triclinic Co₁₆MoO₄(TeO₆)₄(TeO₃)₃ (P1) by r²SCAN+U+rVV10 => net magnetic moment 0.20 μB/atom
hexagonal Re₃B₄ (P6₃/mmc) by DFT-PBEsol => formation energy -0.41 eV/atom
triclinic KTl₃Zn₂B₄O₁₀ (P-1) by DFT-r2SCAN => bulk modulus 25 GPa
Na15Cu(CN2)8 (Cm), no spin by DFT-r2SCAN => formation energy -0.51 eV/atom
triclinic ZnSc₅Nb₆O₂₄ (P1) by DFT-r2SCAN => calculated band gap 0.00 eV
alpha-ThSi2-type LaSi2 (I41/amd), compare: mixture by DFT-PBEsol => band gap in PBEsol 0.00 eV; vs measured: band gap = 0 eV (tetragonal, a metal, no gap)
tetragonal Cs₂In₂As (I4/mmm) by r²SCAN+rVV10 => volume 38.5 Å³/atom
orthorhombic LiNdTi₂O₆ (Pmc2₁) by DFT-r2SCAN => volume 11.2 Å³/atom
RbSrAuTe (P4/mmm) by r²SCAN+rVV10 => density 5.40 g/cm³, energy above competing phases 219 meV/atom, cohesive energy 3.30 eV/atom
rhombohedral ordered Mg₀.₇₅Hg₀.₂₅Se₀.₇₅S₀.₂₅ (R3m) by r²SCAN+rVV10 => binding energy of a hydrogen-like donor 34.1 meV, orbital radius of a hydrogen-like donor 23.4 Å, static permittivity that screens a point charge 9.1
monoclinic Ga₄SnSe₇ (Pc) by r²SCAN+rVV10 => density 4.97 g/cm³, energy above competing phases -4 meV/atom, cohesive energy 3.52 eV/atom; vs measured: density = 5.009 g/cm³ (monoclinic, single crystal, X-ray density)
hexagonal ordered Ge₀.₁₂₅Si₀.₈₇₅C (P6₃mc) by HSE06+D3 => calculated band gap 3.09 eV
monoclinic Pd₅PbBi(1 1 2) slab (Cm) by RPBE (remark: relaxed again to a volume 12% larger than its try's) => adsorption energy of O by RPBE 1.79 eV, adsorption energy of OH by RPBE 0.69 eV, adsorption energy of O less that of OH by RPBE 1.10 eV
triclinic CuMgZnTe₃(0 1 4) slab (P-1) by r²SCAN+rVV10 => surface energy 0.30 J/m2
orthorhombic strontium hafnium oxide (Pnma) by G0W0@r²SCAN => calculated band gap by G0W0 6.54 eV; vs measured: SrHfO3 (Pnma): band gap = 6.1 eV (film, spectroscopic ellipsometry)
trigonal CsSc₂S₃ (P-3m1) by DFT-r2SCAN => volume 22.9 Å³/atom
monoclinic Sm₄Be₂Al₂O₁₁ (C2) by DFT-r2SCAN => density 6.95 g/cm³, energy above competing phases 58 meV/atom
rhombohedral Si₂O₃Cl₂ (R-3), temperature: 300, carriers: electrons, doping: 19 by phonons at Γ and the response to a field (r²SCAN+rVV10) => static permittivity, as AMSET was given it 3.5, polar phonon's effective energy 67 meV
monoclinic Ca₂₄Mg₇PtO₃₂(0 0 1) slab (C2/m) by DFT-r2SCAN => surface energy 0.67 J/m2
tetragonal CuBe₂GaTe₄ (I-4) by DFT-HSE06 => calculated least direct gap 1.82 eV, calculated band gap with spin-orbit coupling 1.36 eV, density 5.54 g/cm³, energy above competing phases 14 meV/atom
BaHf9N12 (C2/m) by r²SCAN+rVV10 => surface energy of the lowest termination of the easiest face 0.49 J/m², work function of the lowest termination of the easiest face 2.66 eV
PaV2Si2C (P4/mmm) by DFT-r2SCAN => formation energy -0.68 eV/atom
monoclinic Y₂IrO₆(1 0 -2) slab (P2₁/c) by DFT-r2SCAN => adsorption energy of H2O on a metal or metalloid ion -1.23 eV, adsorption energy of NH3 on a metal or metalloid ion -1.28 eV, adsorption energy of H2O on a metal or metalloid ion less that of NH3 0.05 eV
cubic potassium antimony hexafluoride by DFT-r2SCAN => density 3.49 g/cm³, energy above competing phases -244 meV/atom, cohesive energy 3.86 eV/atom; vs measured: density = 3.457 g/cm³ (cubic)
SbB3O6 (R3) by DFT-HSE06 => calculated band gap 6.24 eV
monoclinic CuFe₇Zr₈F₄₈ (C2/m) by r²SCAN+U => formation energy -3.43 eV/atom
triclinic Sc₁₇Ti₄Ta₄C₂₁(1 0 1) slab (P-1) by DFT-r2SCAN => surface energy 1.78 J/m2
tetragonal Be₂SiC₂(0 0 1) slab (P4₂/nmc) by r²SCAN+rVV10 => surface energy 1.98 J/m2
TaNb2WSe8 (Imm2) by vdW-DF-cx => formation energy -0.78 eV/atom
triclinic Zr₁₁VO₂₄ (P1) by r²SCAN+U (remark: the magnetic order is undecided) => net magnetic moment 0.03 μB/atom
MgZr3N4 (P63/mmc) by DFT-r2SCAN => formation energy -1.79 eV/atom
orthorhombic Sc₃ZrGaSi₂Te (Cmcm), element: Sc by r²SCAN, with a core hole => mean Sc 2p3/2 binding energy with a core hole 398.53 eV, range of the Sc 2p3/2 binding energies over the sites 0.48 eV